compound, space group, method, enthalpy of formation [eV atom⁻¹], expt.
Er2CoSn6, "Cmmm, no. 65", r²SCAN+rVV10, -0.4, -
Cd2AuGaSe4, "I-42m, no. 121", r²SCAN+rVV10, -0.5, -
Mo2N, I41/amd, r²SCAN+rVV10, -0.4, "formation enthalpy -81.89 kJ/mol (powder, 298 K, combustion calorimetry)"
InGa31O48, R3, B3LYP, -1.9, -